Calculated properties

BeSiBiSb (space group Cc, no. 9); AM05; highest zone-centre vibration of the computed cell: 502.5 cm⁻¹
La2Ni8PtSi (space group Immm); r2SCAN meta-GGA; density: 9.292 g/cm³; mean distance to the nearest neighbour: 2.479 Å; lattice constant a: 5.048 Å; lattice constant b: 8.057 Å; lattice constant c: 8.529 Å; mean distance from the Pt site to its 8 nearest neighbours: 2.546 Å
Ir2RhAg (space group Pmm2); HSE06 hybrid DFT; density of states within about 0.2 eV of the Fermi level: 0.738 states/eV per atom; mean Fermi velocity: 4.668 10⁵ m/s
D019 MoRh3 (space group P6_3/mmc, no. 194); HSE06 hybrid DFT; volume: 13.7 Å³/atom; vs observed: volume = 14.02 Å³/atom (diffraction)